{"formula": "(110) MoTi₂Sb surface", "sg": "P4/mmm", "case": "9.6 Å film", "xc": "PET-OMat-S (machine-learned potential)", "surface formation energy [J m-2]": 1.2}
{"formula": "In₃Sc₅C₄S₄", "sg": "Cm", "xc": "PET-OMat-S (machine-learned potential)", "volume [Å³/atom]": 16}
{"formula": "PtLaSi₂", "sg": "C2/c", "case": "Ni(Si) defect (3-fold site), 1 in 16", "xc": "HISS", "near-Fermi-level density of states (DOS, window half-width ≈ 0.4 eV) [states/eV per atom]": 0.302}
{"formula": "Mg3Pb4Se7", "sg": "C2/m", "case": "(100) surface, 8.3 Å film", "xc": "PET-OMAD-S (machine-learned potential)", "surface formation energy [J m-2]": 0.4}
{"formula": "IrAlF6", "sg": "R-3", "case": "Ru substituting for Ir, 1 in 4", "xc": "mBEEF", "remark": "doubtful: it includes the strain energy of another functional's geometry", "substitution energy E_sub [eV]": -2.0}
{"formula": "Sn₆Au₃NiPd₂", "sg": "C2/m", "xc": "r2SCAN", "volume [Å³/atom]": 21}
{"formula": "Ca2Pd3Ga", "sg": "R-3m", "case": "neutral Ga-on-Pd antisite, 24-atom cell", "xc": "r2SCAN", "near-Fermi-level density of states (DOS, window half-width ≈ 0.4 eV) [states/eV per atom]": 0.401}
{"formula": "(101̄0) Al₃RuSc₂ surface", "sg": "P6₃/mmc", "case": "13.7 Å film", "xc": "mBEEF", "near-Fermi-level density of states (DOS, window half-width ≈ 0.2 eV) [states/eV per atom]": 0.682}
{"formula": "(110) Bi₂Si₂O₇ surface", "sg": "C2/m", "case": "11.1 Å film", "xc": "SG4", "ionization potential (IP) [eV]": 6.1}
{"formula": "La4NS3Cl3", "sg": "P63mc", "case": "As substituting for N, 1 in 4", "xc": "HSE06", "calculated largest energy gap near the Fermi level [eV]": 3.037, "calculated occupied-unoccupied gap [eV]": 3.037}
{"formula": "(110) MoW₂Ta₃ surface", "sg": "P4/mmm", "case": "6.8 Å film", "xc": "MACE-MPA-0 (machine-learned potential)", "surface formation energy [J m-2]": 2.9}
{"formula": "Nb₇Ta", "sg": "I4/mmm", "case": "Nᵢ⁰ defect, 32-atom cell", "xc": "r2SCAN+rVV10+SOC", "near-Fermi-level density of states (DOS, window half-width ≈ 0.4 eV) [states/eV per atom]": 1.181}
{"formula": "hollandite Cr₄KO₈", "case": "Fe(Cr) defect, 12.5% Fe", "xc": "PBEsol", "remark": "doubtful", "near-Fermi-level density of states (DOS, window half-width ≈ 0.4 eV) [states/eV per atom]": 0.367, "degree of spin polarisation around EF [%]": 99.11, "net μ_spin per cell [μB]": 14, "max. atomic spin moment ms [μB]": 1.968}
{"formula": "chalcopyrite MgSiAs2", "sg": "I-42d", "case": "Lu substituting for Mg, 1 in 16", "xc": "AM05", "calculated largest energy gap near the Fermi level [eV]": 1.153, "calculated occupied-unoccupied gap [eV]": 0.000, "measured": "undoped MgSiAs2 (I-42d): band gap = 1.83 eV"}
{"formula": "(001) Ti₅Se₄ surface", "sg": "I4/m", "case": "6.9 Å film", "xc": "BEEF-vdW", "remark": "doubtful: it includes the strain energy of another functional's geometry", "surface formation energy [J m-2]": 1.3}
{"formula": "CoPS", "sg": "Pmn21", "case": "neutral P vacancy, 24-atom cell, from the pure elements", "xc": "r2SCAN+rVV10", "energy of formation [eV]": 3.5}